DFT results

* LaVO4 (space group P21/c): MS2 length of lattice vector a 6.686 Å, b lattice parameter 7.266 Å, length of lattice vector c 8.359 Å, angle β between lattice vectors a and c 125.49 degrees; vs experiment: b = 7.281, c = 6.722 Å (monoclinic (monazite type), powder, P21/n setting, XRD reference data, on the paper's own axes)
* Na2Ti2Sb2O (space group I4/mmm): LAK length of lattice vector a 4.215 Å, length of lattice vector c 16.501 Å; vs experiment: a = 4.144, c = 16.561 Å (anti-K2NiF4 type)
* Co2Al5 (space group P63/mmc): r2SCAN length of lattice vector a 7.613 Å, length of lattice vector c 7.520 Å; vs experiment: a = 7.656, c = 7.593 Å (D8_11)
* alpha-P4S3: r2SCAN length of lattice vector a 10.727 Å, b lattice parameter 9.840 Å, length of lattice vector c 14.339 Å; vs experiment: a = 10.456, b = 9.548, c = 13.625 Å (diffraction, on the paper's own axes)
* marcasite-type OsSb2: BEEF-vdW length of lattice vector a 6.043 Å, b lattice parameter 6.801 Å, length of lattice vector c 3.267 Å; vs experiment: a = 5.941, b = 6.687, c = 3.211 Å (diffraction, on the paper's own axes)
* IrSn2 (space group Fm-3m): PBEsol length of lattice vector a 6.346 Å; vs experiment: a = 6.34 Å (cF12)
* Pd2HfIn (space group Fm-3m): r2SCAN+D4 length of lattice vector a 6.531 Å; vs experiment: a = 6.534 Å (polycrystal, powder X-ray diffraction)
* IrSb3 (space group Im-3): BEEF-vdW length of lattice vector a 9.457 Å; vs experiment: a = 9.25 Å (skutterudite)
* Heusler Mn2VAl (space group Fm-3m): vdW-DF2 length of lattice vector a 5.896 Å; vs experiment: a = 5.897 Å (L2_1)
* D-type Er2S3: AM05 length of lattice vector a 10.005 Å, b lattice parameter 3.940 Å, length of lattice vector c 17.305 Å, angle β between lattice vectors a and c 98.66 degrees
* bcc K: r2SCAN length of lattice vector a 5.346 Å; vs experiment: a = 5.33 Å (bcc)
* NbBr5 (space group P-1): LDA length of lattice vector a 6.301 Å, b lattice parameter 6.837 Å, length of lattice vector c 9.319 Å, unit cell angle ∠(b, c) 108.70 degrees, angle β between lattice vectors a and c 90.74 degrees, lattice angle γ 116.42 degrees
* CrF2 (space group P21/c): r2SCAN+D4 length of lattice vector a 3.565 Å, b lattice parameter 4.641 Å, length of lattice vector c 5.496 Å, angle β between lattice vectors a and c 121.92 degrees; vs experiment: a = 3.505 Å (diffraction cell quoted from ICSD 31827, on the paper's own axes)
* antifluorite Na2Se: rVV10 length of lattice vector a 6.816 Å; vs experiment: a = 6.8 Å (antifluorite (C1))
* SiS2-type BeBr2: PBE0 length of lattice vector a 6.454 Å, b lattice parameter 11.825 Å, length of lattice vector c 5.561 Å; vs experiment: a = 5.569, b = 10.405, c = 5.543 Å (diffraction, on the paper's own axes)
* CrB-type HfPt: rev-vdW-DF2 length of lattice vector a 3.378 Å, b lattice parameter 10.291 Å, length of lattice vector c 4.279 Å